Computed values

Within PBE, neutral antisite arsenic on the bromine sublattice in KSn2AsBr2 in P-6m2, #187 (24-site supercell) (remark: doubtful: the k-points may have missed a band edge, or a crossing of bands) is found to have a theoretical ε(lowest unoccupied) − ε(highest occupied) of 0.039 eV.
As measured, In (I4/mmm) has a volume of 26.14 Å³/atom (diffraction). cubic In in Fm$\bar{3}$m was studied in r2SCAN, where its cell volume per atom equals 26 A^3/atom.
monoclinic Os$_{2}$CrFeSb$_{6}$As$_{2}$ in Cm was studied in PBEsol, where its density of states within about 0.4 eV of the Fermi energy equals 0.309 states/eV per atom, its spin polarisation of the electronic states near the Fermi level equals -11.54 %, its largest local magnetic moment (spin contribution) equals 2.095 Bohr magnetons and its mixing energy relative to OsFeSb$_{3}$As and OsCrSb$_{3}$As in the Pm structure equals -5.540 meV atom⁻¹.
Within PBEsol, the (010) monoclinic KAgO$_{2}$ surface in P2$_{1}$/c (7.4 Å thick) is found to have an average nearest-neighbor distance ⟨d$_{NN}$⟩ of 2.116 angstrom, a vertical distance between the film's topmost and bottommost nuclei of 6.631 angstrom and a shortest interatomic distance d$_{min}$ of 1.909 angstrom.